With r2SCAN, we obtain for Au3Cu3Ga [P63/m] a cell volume per atom of 14.7 Å3/atom.

Calculations on Tl4ZrTe4 [P-1] with PBEsol yield a cell volume per atom of 31.8 Å3/atom.

With PET-OMat-S (machine-learned potential), we obtain for Ta2WO6 [P42/mnm] (remark: doubtful: it relaxed to a cell whose proportions differ from the given one's by over 8%) a cell volume per atom of 12.3 Å3/atom.

With PET-OMat-S (machine-learned potential), we obtain for Ag4Al3GaTe8 [Cm] a cell volume per atom of 31.9 Å3/atom.

Calculations on CaZrO3 [Cmcm] with r2SCAN yield a cell volume per atom of 12.6 Å3/atom. In the lab, CaZrO3 (Pm-3m) shows a volume of 12.99 Å³/atom (diffraction).

Calculations on BaMgF4 [Cmc21] with PET-MAD-S 1.6 (machine-learned potential) yield a cell volume per atom of 14.4 Å3/atom. When it is measured, the volume is 14.44 Å³/atom (100 K, diffraction).

Calculations on Yb2Pd3Ir [R-3m] with r2SCAN-L yield a cell volume per atom of 18.1 Å3/atom.

Calculations on Ni3GeSe4 [I-42m] with MACE-MPA-0 (machine-learned potential) yield a cell volume per atom of 19.8 Å3/atom.

With PBEsol, we obtain for CsKMg2As2 [P4mm] a cell volume per atom of 28.7 Å3/atom.

Calculations on Ta3Nb3Co4Cu2 [I4/mmm] with MACE-MPA-0 (machine-learned potential) yield a cell volume per atom of 14.5 Å3/atom.

Calculations on HfZrIrCo [F-43m] with r2SCAN (remark: not the ground state) yield a cell volume per atom of 17.1 Å3/atom.

Calculations on Mo2Si3C5 [Imm2] with PBEsol yield a cell volume per atom of 11.3 Å3/atom.

Calculations on PrTeCl [P4/nmm] with MS0 yield a cell volume per atom of 27.7 Å3/atom.

With HSE06, we obtain for Sc3Ga4AlAs8 [Pm] a cell volume per atom of 25.1 Å3/atom.

Calculations on Ta3Ni4 [I4/mmm] with MACE-MPA-0 (machine-learned potential) yield a cell volume per atom of 14.0 Å3/atom.

With r2SCAN, we obtain for Tl5In3C6 [Pm] a cell volume per atom of 18.5 Å3/atom.

With PBEsol, we obtain for YLuBi2O8 [C2] a cell volume per atom of 12.8 Å3/atom.

Calculations on cubic BaSi2 with PBEsol yield a cell volume per atom of 24.6 Å3/atom. Experiment gives BaSi2 (P-3m1) a volume of 25.20 Å³/atom (diffraction).

With MACE-MPA-0 (machine-learned potential), we obtain for Ge2Si [P21] a cell volume per atom of 20.7 Å3/atom.

With r2SCAN+D3(BJ), we obtain for AlTe [C2/m] a cell volume per atom of 31.3 Å3/atom.

Calculations on hcp Ni with MACE-MPA-0 (machine-learned potential) yield a cell volume per atom of 10.9 Å3/atom. Experiment gives Ni (Fm-3m) a volume of 10.94 Å³/atom (293 K, diffraction).

With LDA, we obtain for wurtzite CdO [P63mc] a cell volume per atom of 15.8 Å3/atom. As measured, CdO (Fm-3m) has a volume of 12.94 Å³/atom (diffraction).

With MEAM (force field), we obtain for MnCo3Ni6 [P21/m] a cell volume per atom of 11.1 Å3/atom.

With GFN1-xTB (tight binding), we obtain for GeSi7 [C2/m] (remark: doubtful) a cell volume per atom of 23.4 Å3/atom.